DFT results

InAlO₃ (Cc) by SevenNet-0 (machine-learned potential) -> shear modulus (Hill average) 37.65 GPa, Young's modulus (Hill average) 98.39 GPa, Poisson's ratio (Hill average) 0.307, longitudinal speed of sound in a polycrystal 5.763 km/s, transverse speed of sound in a polycrystal 3.043 km/s, elastic Debye temperature 406.2 K
GaAl3N4 (P3m1), (11-20) surface, 4.7 Å film by HSE06@PBE -> ionization potential 6.28 eV
SnSi₂Ge₃ (Imm2) by PBE0@PBE -> computed smallest direct gap 1.857 eV
zinc-blende GaSb (110) surface, thickness t = 17.3 Å by HSE06@PBE -> computed band gap 0.95 eV [measured: bulk GaSb (zincblende, F-43m): band gap 0.75 eV (300 K)]
In4AlAs5 (Cm), neutral As-on-In antisite (site 3 of 4), 30-atom cell, from the pure elements by PET-OMat-S (machine-learned potential) -> defect formation energy 1.38 eV
Mo₂S₃Te, two-dimensional (2D) nanosheet by PBE0@PBE -> computed band gap 2.75 eV
Mg₂AuCu₃ (R-3m), neutral copper vacancy, -0.75% biaxial strain in the (0001) plane (cubic {111}), 24-atom supercell, referenced to the pure elements by WC (remark: doubtful: it includes the strain energy of another functional's geometry) -> defect formation energy 1.15 eV
K₂Sn₂AsSb (P3m1) by PBE0@PBE -> computed band gap 0.73 eV
WTiSi2 (Pmm2) by PBEsol -> lattice constant a 3.033 Å, lattice constant b 4.003 Å, lattice constant c 4.722 Å
Pt₃S₂Se₄ (P-3m1) by LDA -> density of states within about 0.4 eV of the Fermi level 0.238 states/eV per atom
GeCrTe₃ (R-3), two-dimensional (2D) nanosheet, 1 monolayer by LDA -> largest spin moment on one atom 3.469 μB
Fe2RhCo (Cmcm) by PBE -> energy of formation -0.03 eV per atom
MoSe₂, two-dimensional (2D) nanosheet by WC -> electron affinity 3.94 eV
Ca₂AsH (P4/mmm), neutral arsenic self-interstitial, 32-atom cell, chemical potentials of the pure elements by PBEsol -> defect formation energy 1.43 eV
beta-InSe, two-dimensional (2D) nanosheet, 2 monolayers by HSE06 -> ionization potential 6.08 eV
alpha-SnO, two-dimensional (2D) nanosheet, 4 monolayers by LDA -> cleavage energy 0.50 J/m²
PbMgSSe (11-20) surface (R3m), thickness t = 6.0 Å by PBE (remark: doubtful: it includes the strain energy of another functional's geometry) -> surface energy 0.54 J/m²
orthorhombic GeSe, two-dimensional (2D) nanosheet, 2 monolayers by HSE06 -> ionization potential 4.83 eV [measured: GeSe (orthorhombic (GeS-type, Pnma)): ionisation energy 5.47 eV (photoemission)]
Si₇CGe₆ (P1), neutral germanium vacancy (site 2 of 6), cell size N_atoms = 28 by PBEsol -> density of states within about 0.4 eV of the Fermi level 0.195 states/eV per atom
PtCuAl₄ (100) surface (I422), thickness t = 9.1 Å by PBE (remark: doubtful: it includes the strain energy of another functional's geometry) -> surface energy 1.48 J/m²
Cu₃BrI₂ (100) surface (Imm2), thickness t = 4.2 Å by PBE -> electron affinity 2.89 eV
alpha-Na₂MoO₄, neutral sodium vacancy, 28-atom cell, chemical potentials of the pure elements by r2SCAN -> defect formation energy 5.62 eV
Sr₃AlN₃ (P6₃/m) by PBE -> computed band gap 0.66 eV
Pb₄SnSe₄Te (11-20) surface (R3m), thickness t = 8.7 Å by PBEsol -> mean distance to the nearest neighbour 2.848 Å, distance between the film's outermost nuclei 6.855 Å, shortest distance between two atoms 2.755 Å
Cs₂TlFeF₆ (Fm-3m) by MACE-MPA-0 (machine-learned potential) -> volume 20.7 Å³ per atom
wurtzite InN (11-20) surface, thickness t = 5.3 Å by HSE06 -> ionization potential 5.88 eV
Ag (Fm-3m), (111) surface, 4.7 Å film by PBEsol -> mean distance to the nearest neighbour 2.836 Å, distance between the film's outermost nuclei 2.304 Å, shortest distance between two atoms 2.836 Å
Zr₅CN₄ (100) surface (C2/m), thickness t = 4.7 Å by PBEsol -> surface energy 2.98 J/m²
MgZn4CdO6 (Cm) by SevenNet-0 (machine-learned potential) -> volume 13.1 Å³ per atom
Mo2SSe3 (Cm), sheet, 2 layers by PBE+D3(BJ) (remark: doubtful) -> ionization potential 4.81 eV
TaNbAsP (Imm2), (010) surface, 6.8 Å film by PBE -> density of states within about 0.2 eV of the Fermi level 0.506 states/eV per atom
chalcopyrite-type ZnSnSb₂ (110) surface, thickness t = 4.5 Å by PET-OMAD-S (machine-learned potential) -> surface energy 0.46 J/m²